Task: estimate the r²SCAN result for the (111) surface of VMn7C [P4/mmm].
Answer: surface energy 1.74 J/m2

Q: What does r²SCAN give for monoclinic LiCu₂BP₂O₈(OH)₂ [#15]?
A: The net magnetic moment is 0.11 μB/atom.

Q: What does r²SCAN give for the (110) surface of Mn3Sn [Pm-3m]?
A: The surface energy is 1.22 J/m2.

Task: estimate the r²SCAN result for BaY2WTe6 [P-1].
Answer: density 5.73 g/cm³, energy above competing phases 77 meV/atom, cohesive energy 4.44 eV/atom and states at Fermi level 0.17 per eV per atom

Task: estimate the r2SCAN+rVV10 result for tetragonal Ag₄PtSe₃ [#87].
Answer: density 8.98 g/cm³, energy above competing phases 207 meV/atom, cohesive energy 3.37 eV/atom and states at Fermi level 0.40 per eV per atom

Task: estimate the r²SCAN result for Cr4CoAl3 [P4/mmm].
Answer: density 5.58 g/cm³, energy above competing phases 44 meV/atom, cohesive energy 3.90 eV/atom and states at Fermi level 0.34 per eV per atom

Task: estimate the r²SCAN result for orthorhombic GdFe₅Al₄ [#47].
Answer: volume 14.4 Å³/atom

Q: What does r²SCAN give for monoclinic Ti₄In₃B₂ [#12]?
A: The density is 6.44 g/cm³, the energy above competing phases is 53 meV/atom, the cohesive energy is 4.76 eV/atom and the states at Fermi level is 0.36 per eV per atom.

Q: What does r²SCAN give for CuF2 [Pbca]?
A: The largest atomic moment is 0.74 μB, the magnetisation is 0.00 T and the lead of parallel spins over the best other order is -23.2 meV per magnetic atom.
In experiments on CuF2 (monoclinic distorted rutile, P21/c), the ordered moment is 0.75 μB (for Cu, neutron powder diffraction).

Q: What does r²SCAN give for TmCrGe [P-62m] (remark: 4f moments left out)?
A: The net magnetic moment is 0.00 μB/atom.

Q: What does r²SCAN give for half-Heusler HfIrBi?
A: The density is 14.57 g/cm³, the energy above competing phases is -3 meV/atom, the cohesive energy is 5.96 eV/atom and the states at Fermi level is 0.00 per eV per atom.

Task: estimate the r²SCAN result for hexagonal BaIr₆B₄ [#191].
Answer: net magnetic moment 0.00 μB/atom

Task: estimate the r2SCAN+rVV10 result for monoclinic InHfPSe₆ [#14].
Answer: density 5.27 g/cm³, energy above competing phases 192 meV/atom and cohesive energy 3.80 eV/atom

Task: estimate the r2SCAN+U+rVV10 result for SnVF4 [Pc].
Answer: volume 14.4 Å³/atom

Task: estimate the r²SCAN result for orthorhombic Mn₂Pd [#62].
Answer: density 8.11 g/cm³, energy above competing phases 31 meV/atom, cohesive energy 3.85 eV/atom and states at Fermi level 0.54 per eV per atom

Q: What does r²SCAN give for monoclinic bismuth vanadate (BiVO₄) [#14]?
A: The volume is 12.8 Å³/atom.
In the lab, BiVO4 (Pbcn) shows a volume of 13.44 Å³/atom (diffraction).